Computed values

According to DFT-PBE, a L21 Co2CrSi(110) slab (film thickness 4.0 Å) has a surface energy σ of 2.15 J/m2.
At the vdW-DF level, an isolated sheet of CrCl3 (chromium chloride) in C2/m (2-layer) shows a total magnetic moment per atom of 0.75 μ_B/atom.
According to DFT-PBE, AlHf2VO8 (aluminum hafnium vanadium oxide) in I-4 has an a-axis lattice constant of 4.889 Å and a unit cell dimension c of 10.45 Å.
At the DFT-PBE level, the (001) surface of Mg2ZnO3 in I4/mmm (6.3 Å film) shows an EA of 2.38 eV.
According to DFT-PBEsol, neutral Co on the Ni site (CoNi) in TiCoNiSi6 (titanium cobalt nickel silicide) in P3m1 (36-atom host supercell) has a density of states within about 0.4 eV of the Fermi energy of 0.296 states/eV per atom.
At the GFN1-xTB (tight binding) level, a neutral H interstitial defect (H_i) in α-Si3N4 in P31c (28-atom host supercell) (remark: doubtful) shows a theoretical largest E_g near the Fermi energy of 2.378 eV. Experiment gives undoped Si3N4 (P31c) an optical gap of 5.6 eV (powder, diffuse reflectance edge).
According to PBEsol+D3, the (11-20) surface of MgCd2S2Se in P3m1 (4.2 Å film) (remark: doubtful: it includes the strain energy of another functional's geometry) has a surface energy σ of 0.57 J/m2.
At the vdW-DF-C09 level, alpha-SnO shows a ΔH_f of -1.42 eV per atom. In experiments on SnO (P4/nmm), the formation enthalpy is -68.4 kcal/mol (single crystal, 298 K).
According to DFT (r2SCAN), the (101) surface plane of Zr2Ir intermetallic in I4/mcm (film thickness 6.4 Å) has a mean nearest-neighbour distance of 2.665 Å, a film thickness measured between the outermost atomic centers of 4.787 Å and a minimum interatomic distance of 2.625 Å.
At the DFT-PBE level, a rhombohedral In2O3(0001) slab (film thickness 12.3 Å) shows a mean nearest-neighbour distance of 2.106 Å, a film thickness measured between the outermost atomic centers of 10.12 Å and a minimum interatomic distance of 2.003 Å.
According to DFT (LDA), a φ-AgIn2(101) slab in I4/mcm (film thickness 11.1 Å) has a theoretical bandgap energy of 0.00 eV. In the lab, bulk AgIn2 (C16, I4/mcm) shows a band gap of 0 eV (a metal, no gap).
According to DFT-PBEsol, an Au dopant on a Tl site (AuTl) in Zr3Tl intermetallic in Pm-3n (site fraction 1/8) has an a-axis lattice constant of 5.566 Å, an average distance from the dopant site to its 12 nearest neighbors of 3.058 Å and a change in average atomic volume of -0.984 %.
According to rVV10, PbSnO2 (lead tin oxide) in Pmm2 has an a-axis lattice constant of 3.978 Å, a b of 11.95 Å and a unit cell dimension c of 4.989 Å.
At the HSEsol level, a Si dopant on a Ga site (SiGa) in Sc2GaAlO6 (scandium gallium aluminum oxide) in R3 (site fraction 1/4) shows a theoretical largest E_g near the Fermi energy of 5.678 eV, a theoretical gap between the highest occupied and lowest unoccupied levels of 0.115 eV, a M_tot per cell of 1 Bohr magnetons and a largest on-site spin moment of 0.079 Bohr magnetons.
According to LDA+SOC, a Pd(001) slab in Fm-3m (film thickness 7.7 Å) has a density of states within about 0.2 eV of the Fermi energy of 2.047 states/eV per atom.
At the DFT-PBE level, ordered Hf0.5Ti0.5O2 in Pmmm shows a theoretical bandgap energy of 1.93 eV. Experiment gives Hf0.5Ti0.5O2 (orthorhombic, Pbcn) an optical gap of 3.42 eV (film, as deposited, indirect allowed transition, XPS Hf:Ti 0.48:0.52, optical absorption).